DFT results

* NbTiGeSi3 (C2, monoclinic), -1% uniaxial deformation along [100]: SevenNet-0 (machine-learned potential) volume per atom 15 Å³ per atom
* GaY3N4 (Pm): r²SCAN volume per atom 16 Å³ per atom
* HfSeTe (P63mc): r2SCAN+D3(BJ) volume per atom 28 Å³ per atom
* TiWO4 (Cmmm, orthorhombic): CHGNet 0.3.0 (machine-learned potential) (remark: doubtful: it relaxed to a cell whose proportions differ from the given one's by over 8%) volume per atom 12 Å³ per atom
* W3MoSe8 (Pm): PBE+D3(BJ) volume per atom 20 Å³ per atom
* RuGe2 (Cmce, orthorhombic), biaxial ε_∥ = -2%, (001) plane: BLYP volume per atom 18 Å³ per atom
* Al2SeS (P-6m2, hexagonal), biaxial ε_∥ = -0.8%, (0001) plane: r2SCAN+D4 volume per atom 23 Å³ per atom
* Sn2NiPtZr2 (R3m, rhombohedral), -1.5% uniaxial deformation along [1-100]: GGA-PBE volume per atom 21 Å³ per atom
* Zn2SSe (P3m1, trigonal), biaxial ε_∥ = -0.5%, (0001) plane: PET-OMAD-S (machine-learned potential) volume per atom 21 Å³ per atom
* PbCdSe2 (P-6m2): r2SCAN+rVV10 volume per atom 35 Å³ per atom
* Ti2W2AlC3 (P3m1), +1% biaxial strain in the (0001) plane: r²SCAN volume per atom 12 Å³ per atom
* Hf6O (P-31c, trigonal): GGA-PBEsol volume per atom 19 Å³ per atom
* MnFe (P4/mmm): AM05 (remark: doubtful) volume per atom 10 Å³ per atom
* ZrTiSe4 (P-4m2): GGA-PBE volume per atom 23 Å³ per atom; vs measured: ZrTiSe4 (P2/m): volume = 23.13 Å³/atom (diffraction)
* wurtzite cadmium selenide: GGA-PBEsol volume per atom 28 Å³ per atom; vs measured: volume = 28.05 Å³/atom (diffraction)
* AlGaIn2O6 (R3, rhombohedral), biaxial ε_∥ = +2%, (0001) plane: SevenNet-0 (machine-learned potential) volume per atom 11 Å³ per atom